formula & space group & system & theory & remark & result & lab value \\
\hline
WTa5Ag2 & P-4m2 & - & DFT (LDA) & - & cell volume per atom 16.7 Å³/atom & - \\
TaNb$_3$As$_2$P$_2$ & Cm & +0.75% equibiaxial strain in (001) & DFT-PBEsol & - & calculated energy gap 0.00 eV & - \\
In$_6$GaN$_7$ & R3 & -1.2% [1-100] uniaxial strain & DFT-r2SCAN & - & energy relative to the unstrained structure 1.215 meV/atom; uniaxial stress (tension positive) -2.018 GPa & - \\
HfTiS4 & I-4 & - & PET-MAD-S 1.6+D3(BJ) (machine-learned potential) & - & cell volume per atom 26.2 Å³/atom & - \\
Co$_9$AgCu$_2$ & P-1 & biaxially strained by -1.5% in the (001) plane, cell otherwise fixed & DFT-PBEsol & - & calculated energy gap 0.00 eV & - \\
NiPt$_3$Si$_8$ & Pm-3m & biaxially strained by +2.4% in the (110) plane, cell otherwise fixed & DFT-r2SCAN & - & near-Fermi-level density of states (DOS, window half-width ≈ 0.4 eV) 0.295 states/eV per atom; mean in-plane stress (negative in compression) 7.284 GPa & - \\
V2Al & I4/mmm & on the lattice of Nb2Al & DFT-PBEsol & - & c$_{13}$ 30.75 GPa; c$_{33}$ 116.7 GPa; c$_{44}$ 65.35 GPa; Hill-averaged Poisson ratio 0.164; longitudinal wave velocity of the polycrystalline aggregate 5.337 km/s; polycrystalline transverse sound velocity 3.383 km/s & - \\
Cd$_3$Zn$_3$S$_2$Se$_4$ & P3m1 & - & SevenNet-0 (machine-learned potential) & - & compression modulus 51 GPa & - \\
Ca$_2$MoO$_5$ & C2 & - & SevenNet-0 (machine-learned potential) & without LO-TO splitting & highest Γ-point phonon frequency 766 cm⁻¹ & - \\
CaInBr6 & Fm-3m & - & HSEsol & - & calculated energy gap 0.00 eV & - \\
Li2TiN2 & P-3m1 & - & DFT (LDA) & - & cell volume per atom 8.4 Å³/atom & - \\
Ta$_2$Co$_2$SiGe & Pm & constrained to the Ta$_2$Pt$_2$SiGe lattice & DFT-HSE06 & - & near-Fermi-level density of states (DOS, window half-width ≈ 0.2 eV) 0.559 states/eV per atom & - \\
La$_3$YIn$_4$ & P4/mmm & - & MACE-MPA-0 (machine-learned potential) & - & ΔE$_f$ -0.53 eV per atom & - \\
wurtzite-derived ZnSiN$_2$ & - & +3% shear deformation between [001] and [100] & DFT-r2SCAN & - & directionally averaged hole effective mass (harmonic mean) 1.216 m_0; energy relative to the unstrained structure 2.967 meV/atom; stress in shear 3.058 GPa & - \\
RbKLu2P2O & I4mm & - & DFT-r2SCAN & - & ΔE$_f$ -1.70 eV per atom & - \\
C$_{10}$H$_6$S$_2$ & P-1 & external pressure of 0.5 GPa & DFT (LDA) & - & calculated energy gap 2.38 eV & - \\
Nb$_6$AlSn & Pm-3 & - & DFT-PBEsol & - & ΔE$_f$ -0.20 eV per atom & - \\
full-Heusler ZrCo$_2$Ga & Fm-3m & -2% equibiaxial strain in (001) & DFT-r2SCAN & - & cell volume per atom 13.5 Å³/atom & - \\
rutile TiO$_2$ & - & - & DFT-PBEsol & - & cell volume per atom 10.4 Å³/atom & volume = 10.39 Å³/atom (300 K, diffraction) \\
NaSbSe$_2$ & C2/c & - & MACE-MPA-0 (machine-learned potential) & - & compression modulus 19 GPa & - \\
Sr2SiTeSe3 & P21/m & - & DFT-PBEsol & - & directionally averaged hole effective mass (harmonic mean) 0.471 m_0 & - \\
CrPt$_5$P & P4/mmm & magnetic ordering: UUD & AM05 & - & net spin moment 0.15 Bohr magnetons per atom & - \\
RaP$_2$O$_6$ & P-31m & - & DFT-r2SCAN & doubtful & directionally averaged hole effective mass (harmonic mean) 2.819 m_0 & - \\
Na$_2$SnF$_6$ & P-31m & - & DFT-PBEsol & - & c$_{33}$ 68.99 GPa; c$_{44}$ 33.66 GPa; Hill-averaged Poisson ratio 0.279; longitudinal wave velocity of the polycrystalline aggregate 4.466 km/s; polycrystalline transverse sound velocity 2.473 km/s; Debye temperature from elastic wave velocities 342.2 K & - \\